Computed values

Q: What does GGA-PBE give for GaInP2 (#115) (using the InGaAs2 cell parameters)?
A: The shear modulus (VRH average) is 32.23 GPa, the Hill-averaged Young's modulus is 71.90 GPa, the elastic modulus C11 is 78.38 GPa, the elastic modulus C12 is 1.48 GPa, the elastic modulus C13 is 13.73 GPa and the elastic modulus C33 is 65.72 GPa.

Q: What does PET-OMAD-S (machine-learned potential) give for rock-salt hafnium(IV) carbide (#225)?
A: The shear modulus (VRH average) is 160.0 GPa, the Hill-averaged Young's modulus is 388.8 GPa, the elastic modulus C11 is 513.5 GPa, the elastic modulus C12 is 84.03 GPa, the elastic modulus C44 is 131.2 GPa and the νH is 0.215.
Experiment gives it a shear modulus of 179 GPa (rock salt), a Young's modulus of 424 GPa (rock salt), a C11 of 500 GPa (B1 NaCl, 298 K), a C12 of 114 GPa (B1 NaCl, 298 K), a C44 of 180 GPa and a Poisson's ratio of 0.17 (298 K, approximate value).

Q: What does SevenNet-0 (machine-learned potential) give for Sc2CdO4 (#227)?
A: The shear modulus (VRH average) is 51.24 GPa, the Hill-averaged Young's modulus is 136.3 GPa, the elastic modulus C11 is 182.9 GPa, the elastic modulus C12 is 109.4 GPa, the elastic modulus C44 is 64.01 GPa and the νH is 0.330.

Q: What does PET-OMAD-S (machine-learned potential) give for Na3PSe3 (P213)?
A: The shear modulus (VRH average) is 10.47 GPa, the Hill-averaged Young's modulus is 26.77 GPa, the elastic modulus C11 is 32.83 GPa, the elastic modulus C12 is 13.78 GPa, the elastic modulus C44 is 11.15 GPa and the νH is 0.278.

Task: estimate the MACE-MPA-0 (machine-learned potential) result for Tl4Pt (#229) (2 GPa).
Answer: shear modulus (VRH average) 4.73 GPa, Hill-averaged Young's modulus 13.70 GPa, elastic modulus C11 71.51 GPa, elastic modulus C12 30.62 GPa, elastic modulus C44 0.57 GPa and νH 0.448

Q: What does MACE-MPA-0 (machine-learned potential) give for GaIn5N6 (#25)?
A: The shear modulus (VRH average) is 51.90 GPa, the Hill-averaged Young's modulus is 135.9 GPa, the νH is 0.310, the Vickers hardness (empirical model) is 7.837 GPa, the polycrystalline longitudinal sound velocity is 5.356 km/s and the speed of sound (shear waves, polycrystal) is 2.813 km/s.

Q: What does PBE+D3(BJ)-ATM give for sodium metaniobate (#161)?
A: The shear modulus (VRH average) is 48.45 GPa, the Hill-averaged Young's modulus is 127.2 GPa, the total energy with respect to the R-3 structure is -1.33 meV atom⁻¹, the νH is 0.312 and the polycrystalline longitudinal sound velocity is 6.271 km/s.

Q: What does rigid-ion Morse (force field) give for TiZrSr2O6 (#123)?
A: The shear modulus (VRH average) is 97.40 GPa, the Hill-averaged Young's modulus is 246.3 GPa, the elastic modulus C11 is 309.0 GPa, the elastic modulus C12 is 117.4 GPa, the elastic modulus C13 is 94.98 GPa and the elastic modulus C33 is 333.8 GPa.

Q: What does PET-OMat-S (machine-learned potential) give for MoNbN2 (#187)?
A: The shear modulus (VRH average) is 124.2 GPa, the Hill-averaged Young's modulus is 327.9 GPa, the elastic modulus C11 is 398.9 GPa, the elastic modulus C12 is 220.5 GPa, the elastic modulus C13 is 250.3 GPa and the elastic modulus C33 is 520.1 GPa.

Q: What does PET-MAD-S 1.6 (machine-learned potential) give for Al5ScN6 (#156)?
A: The shear modulus (VRH average) is 89.25 GPa, the Hill-averaged Young's modulus is 230.5 GPa, the elastic modulus C11 is 340.5 GPa, the elastic modulus C12 is 114.5 GPa, the elastic modulus C13 is 104.9 GPa and the elastic modulus C33 is 326.3 GPa.

Q: What does PET-MAD-S 1.6 (machine-learned potential) give for Al2Ga3ScN6 (#156)?
A: The shear modulus (VRH average) is 84.55 GPa, the Hill-averaged Young's modulus is 220.1 GPa, the elastic modulus C11 is 332.2 GPa, the elastic modulus C12 is 121.8 GPa, the elastic modulus C13 is 103.2 GPa and the elastic modulus C33 is 342.7 GPa.

Task: estimate the SevenNet-0 (machine-learned potential) result for Pd4NaSb2 (#166).
Answer: shear modulus (VRH average) 12.70 GPa, Hill-averaged Young's modulus 35.69 GPa, elastic modulus C11 135.0 GPa, elastic modulus C12 89.59 GPa, elastic modulus C13 34.77 GPa and elastic modulus C33 58.78 GPa

Task: estimate the GGA-PBE result for ZnCdO2 (#65).
Answer: shear modulus (VRH average) 23.27 GPa, Hill-averaged Young's modulus 64.81 GPa, νH 0.393, polycrystalline longitudinal sound velocity 4.806 km/s, speed of sound (shear waves, polycrystal) 2.021 km/s and Debye temperature derived from elastic moduli 274.2 K

Q: What does MS2 give for rock-salt lead monotelluride?
A: The shear modulus (VRH average) is 27.51 GPa, the Hill-averaged Young's modulus is 68.21 GPa, the elastic modulus C11 is 125.2 GPa, the elastic modulus C12 is 2.89 GPa, the elastic modulus C44 is 15.04 GPa and the νH is 0.240.
Experiment gives it a shear modulus of 21.1 GPa (rock salt, ultrasonic sound velocity), a Young's modulus of 56 GPa (cubic, polycrystal, 293 K, isotropic average from single-crystal data), a C11 of 107.95 GPa (single crystal, 303.2 K), a C12 of 7 GPa (single crystal, 300 K), a C44 of 13.43 GPa (altaite, 298 K) and a Poisson's ratio of 0.26.

Task: estimate the PET-MAD-S 1.6 (machine-learned potential) result for SnIn2La (#123) (using the LaSnPb2 cell parameters).
Answer: shear modulus (VRH average) 17.95 GPa, Hill-averaged Young's modulus 45.37 GPa, elastic modulus C11 59.33 GPa, elastic modulus C12 26.08 GPa, elastic modulus C13 18.87 GPa and elastic modulus C33 45.75 GPa

Task: estimate the MACE-MPA-0 (machine-learned potential) result for palladium monosulfide (#186) (remark: doubtful: it relaxed to a cell whose proportions differ from the given one's by over 8%).
Answer: shear modulus (VRH average) 5.61 GPa, Hill-averaged Young's modulus 16.46 GPa, total energy with respect to the P42/m structure 271.8 meV atom⁻¹, νH 0.467, polycrystalline longitudinal sound velocity 4.019 km/s and speed of sound (shear waves, polycrystal) 1.006 km/s